Simulation summary

1. Mn₂As (P4/nmm): PET-OMat-S (machine-learned potential) V/N 13.9 A^3/atom [experiment: volume 14.86 Å³/atom (diffraction)]